Computed values

Q: What does GFN1-xTB (tight binding) give for ordered AgCl<sub>0.8</sub>Br<sub>0.2</sub> in #12 (-3% (001) biaxial strain)?
A: The calculated smallest direct gap is 1.797 eV.

Task: estimate the HSE06@PBE result for Zn<sub>2</sub>SiGeP<sub>4</sub> in #7 (+3.6% (010) biaxial strain).
Answer: calculated smallest direct gap 1.716 eV

Q: What does PBEsol0 give for stannite-type copper zinc silicon selenide?
A: The calculated smallest direct gap is 2.300 eV.
In experiments on Cu2ZnSiSe4 (wurtz-stannite, Pmn21), the smallest direct gap is 2.35 eV (300 K).

Q: What does GW (G0W0@PBE) give for GeSi<sub>2</sub> in #156?
A: The calculated smallest direct gap is 1.736 eV.

Task: estimate the PBE result for Pb<sub>4</sub>BeS<sub>4</sub>Se in #8.
Answer: calculated smallest direct gap 1.411 eV

Task: estimate the HSE06@PBE result for SnGe3Si2N8 in Pm (+1.6% uniaxial strain along [010], other dimensions held).
Answer: calculated smallest direct gap 3.530 eV

Task: estimate the HSE06 result for a sheet of PtPdSe<sub>2</sub>S<sub>2</sub> (under an in-plane biaxial strain of +0.8%) (remark: doubtful: the cell may not be fully relaxed).
Answer: calculated smallest direct gap 2.309 eV

Q: What does PBEsol give for BaCaTiO<sub>4</sub> in #107?
A: The calculated smallest direct gap is 2.000 eV.

Q: What does r²SCAN give for Sc<sub>2</sub>CS in #156 (-1.5% (0001) biaxial strain)?
A: The calculated smallest direct gap is 1.440 eV.

Q: What does PBEsol give for Y<sub>2</sub>Ga<sub>2</sub>AlN<sub>5</sub> in #107?
A: The calculated smallest direct gap is 0.322 eV.

Q: What does HSE06@PBE give for Ga<sub>3</sub>AlP<sub>2</sub>As<sub>2</sub> in #38 (+2.4% [010] uniaxial strain, lateral dimensions fixed)?
A: The calculated smallest direct gap is 1.549 eV.

Task: estimate the mBJ result for ordered Hf<sub>0.5</sub>Zr<sub>0.5</sub>O<sub>2</sub> in #115.
Answer: calculated smallest direct gap 5.378 eV

Q: What does SCAN give for rhodochrosite (manganese carbonate)?
A: The calculated smallest direct gap is 3.444 eV.

Q: What does r2SCAN+rVV10 give for Mn<sub>2</sub>P<sub>2</sub>S<sub>3</sub>Se<sub>3</sub> in #146?
A: The calculated smallest direct gap is 1.743 eV.

Q: What does LDA give for AuAsO2 in R-3m?
A: The calculated smallest direct gap is 1.739 eV.

Q: What does PBEsol give for CdZnSSe in #156 ([0001] axis strained uniaxially by -3.6%)?
A: The calculated smallest direct gap is 1.304 eV.
Experimentally, Cd0.5Zn0.5S0.5Se0.5 (wurtzite, P63mc) has a band gap of 2.43 eV (film, 300 K, optical transmission).

Q: What does PBEsol give for Mg2SnGeO6 in Cm?
A: The calculated smallest direct gap is 0.566 eV.

Q: What does LDA give for lead(II) oxide (PbO) in #36 (lattice parameters set to SnO values)?
A: The calculated smallest direct gap is 1.683 eV.
As measured, unstrained PbO (P4/nmm) has a smallest direct gap of 2.84 eV (300 K, optical absorption).

Task: estimate the HSE06@PBE result for InGa<sub>5</sub>As<sub>6</sub> in #8.
Answer: calculated smallest direct gap 0.947 eV

Q: What does HSEsol give for Li2GeTeO6 in R3 (+2% biaxial strain in the (0001) plane)?
A: The calculated smallest direct gap is 2.988 eV.
Experimentally, unstrained Li2GeTeO6 (R3) has a band gap of 4.65 eV (powder, diffuse reflectance).

Q: What does PBEsol+D3 give for 1T-tin diselenide in #164?
A: The calculated smallest direct gap is 0.749 eV.
In the lab, it shows a smallest direct gap of 1.62 eV (optical measurement).

Q: What does HSE06@PBE give for rhombohedral germanium telluride?
A: The calculated smallest direct gap is 0.742 eV.

Q: What does HSE03 give for SnGeSeTe in Pmc21 (-1% biaxial strain in the (100) plane)?
A: The calculated smallest direct gap is 0.861 eV.

Q: What does PBE give for Ga<sub>3</sub>AlP<sub>3</sub>As in #160?
A: The calculated smallest direct gap is 1.119 eV.